Computed values

GGA-PBEsol run on zinc-blende HgTe, (110) in-plane biaxial strain of +1.5% finished: V/N = 35.1 Å³/atom; vs observed: unstrained HgTe (F-43m): volume = 34.01 Å³/atom (diffraction)
r²SCAN run on Cs2MgBr4 (I4/mmm, No. 139) finished: CBM effective mass = 0.38 m_e
r²SCAN+rVV10 run on HfTaNbC3 (P-3m1) finished: E_form = -0.89 eV/atom
HSE run on Na2LiAg3C6 (R32, No. 155) finished: maximum phonon frequency at Γ (simulation cell) = 2047 cm^-1, LiAgC2–NaAgC2 mixing energy (P-6m2 endmembers as reference) = 3.310 meV per atom